Simulation summary

Mg2TaVO6 (space group R3) by PBE → computed direct band gap 0.31 eV
tetragonal Pb2OF2 (space group P4_2/nmc, no. 137) by r²SCAN+rVV10 → computed direct band gap 3.46 eV
cubic Tl2PtF6 (space group Fm-3m, no. 225) by HSE06 → computed direct band gap 4.44 eV, mass density 6.93 g/cm³, decomposition energy (negative if stable) -102 meV per atom
triclinic K9(CN2)4(N3) (space group P-1, no. 2) by HSE06 → computed direct band gap 4.08 eV
trigonal Ba3MgTi2O8 (space group P-3m1, no. 164) by r²SCANh → computed direct band gap 5.98 eV, mass density 5.08 g/cm³, decomposition energy (negative if stable) 30 meV per atom
monoclinic SnAs2O7 (space group C2, no. 5) by r²SCANh → computed direct band gap 4.29 eV, computed electronic band gap E_g with SOC included 4.29 eV, mass density 4.77 g/cm³, decomposition energy (negative if stable) 21 meV per atom
orthorhombic Sr2GdAlO5 (space group Ima2, no. 46) by HSE06 → computed direct band gap 5.61 eV
orthorhombic Mg3TeS2 (space group Cmc2_1, no. 36) by HSE06 → computed direct band gap 3.77 eV
orthorhombic KPdI3 (space group Cmmm, no. 65) by r²SCAN+rVV10 → computed direct band gap 1.06 eV
cubic ThNiPb (space group F-43m, no. 216) by HSE06 → computed direct band gap 0.64 eV
Lu2(CN2)3 (space group R32) by HSE06 → computed direct band gap 5.00 eV
monoclinic NaPr2OsO6 (space group P2_1/c, no. 14) by HSE06 (remark: 4f levels left out) → computed direct band gap 2.75 eV
cubic Li4PbO4 (space group P-43m, no. 215) by HSE06 → computed direct band gap 3.07 eV
orthorhombic CsAuThTe3 (space group Cmcm, no. 63) by HSE06 → computed direct band gap 1.58 eV
monoclinic KLuCl4 (space group P2/c, no. 13) by PBE → computed direct band gap 5.36 eV
barium monoferrite (BaFe2S4) by r²SCAN+rVV10 → computed direct band gap 1.49 eV
NaCeIO6 (space group P312) by r2SCAN → computed direct band gap 2.28 eV
LiMnF3 (space group R3) by r2SCAN → computed direct band gap 3.36 eV
monoclinic CdAl2SeS3 (space group Pc, no. 7) by HSE06 → computed direct band gap 3.83 eV
pre-perovskite PbTiO3 (space group I4/m) by HSE06 → computed direct band gap 3.51 eV
orthorhombic Fe(OH)2F (space group C222_1, no. 20) by HSE06 → computed direct band gap 4.67 eV
enargite-type Cu3PS4 by HSE06 → computed direct band gap 2.37 eV
tetragonal Tl2TeBr6 (space group I4/m, no. 87) by HSE06 → computed direct band gap 2.95 eV [lab value: Tl2TeBr6 (P4/mnc): optical gap 2.06 eV (optical)]
tetragonal B4CS4 (space group I-4, no. 82) by HSE06 → computed direct band gap 3.50 eV